First-principles data

| compound | space group | experiment | theory | result |
|---|---|---|---|---|
| ScMn₂O₆ | P4₂/mnm | - | HSE06 | theoretical E_g (direct) 0.27 eV |
| AlZnSbTe | Pmn2₁ | - | HSE06 | theoretical E_g (direct) 2.21 eV |
| CdCN2 | R-3m | - | HSE06 | theoretical E_g (direct) 3.68 eV |
| MnCd₂Te₃ | Imm2 | - | HSE06 | theoretical E_g (direct) 2.08 eV |
| SrCdSi2P4 | I-4 | - | r²SCANh | theoretical E_g (direct) 1.17 eV; theoretical fundamental gap including spin–orbit effects 1.17 eV; mass per unit volume 3.59 g/cm³; decomposition energy (negative if stable) 100 meV per atom |
| SiS | Cmc2₁ | - | HSE06 | theoretical E_g (direct) 1.14 eV |
| CdAg₂SiTe₄ | I4̄2m | - | HSE06 | theoretical E_g (direct) 1.11 eV |
| Sb₂Se₂S | Pnma | Sb2Se2S (alloy, Pnma): band gap 1.25 eV (nanostructure, optical absorption) | HSE06+D3 | theoretical E_g (direct) 1.62 eV; theoretical fundamental gap including spin–orbit effects 1.40 eV; mass per unit volume 5.75 g/cm³; decomposition energy (negative if stable) 2 meV per atom |
| zinc-blende GaN | F4̄3m | band gap 3.3 eV (zincblende, low temperature) | r²SCAN+rVV10 | theoretical E_g (direct) 2.17 eV |
| Rb₂CdC₂O₆ | R3̄m | - | r2SCAN | theoretical E_g (direct) 3.39 eV |
| Ca3Al2Si3O12 | Ia-3d | - | HSE06 | theoretical E_g (direct) 7.13 eV |
| Bi₂S₆O₂₁ | P1̄ | - | r²SCANh | theoretical E_g (direct) 5.88 eV; theoretical fundamental gap including spin–orbit effects 4.67 eV; mass per unit volume 4.03 g/cm³; decomposition energy (negative if stable) -41 meV per atom |
| Mg4Se3S | R3m | - | r2SCAN | theoretical E_g (direct) 3.35 eV |
| ordered In₀.₅Al₀.₅Sb | P4̄m2 | - | HSE06 | theoretical E_g (direct) 1.20 eV; mass per unit volume 4.99 g/cm³; decomposition energy (negative if stable) 10 meV per atom |
| CrScCl₆ | P3̄1c | - | r²SCAN+U+rVV10 | theoretical E_g (direct) 2.98 eV |
| Mg6VO8 | Fm-3m | - | HSE06 | theoretical E_g (direct) 2.95 eV |
| Sr2Ge | Fm-3m | - | r2SCAN | theoretical E_g (direct) 0.56 eV |
| MoYN₃ | Pna2₁ | - | HSE06 | theoretical E_g (direct) 2.20 eV |
| ZrMgO₃ | R3c | - | PBE0 | theoretical E_g (direct) 7.29 eV; mass per unit volume 4.74 g/cm³; decomposition energy (negative if stable) 43 meV per atom |
| monoclinic WZnO₄ | - | - | HSE06 | theoretical E_g (direct) 4.43 eV |
| Ti₃Pb₂O₈ | C2/m | - | HSE06 | theoretical E_g (direct) 3.10 eV |
| AlZnAsS | R3m | - | HSE06 | theoretical E_g (direct) 2.27 eV |
| Ca3MoO6 | Cmc21 | - | HSE06 | theoretical E_g (direct) 2.88 eV; theoretical fundamental gap including spin–orbit effects 2.83 eV |
| rhombohedral Nb₂PbO₆ | R3m | - | HSE06 | theoretical E_g (direct) 4.04 eV |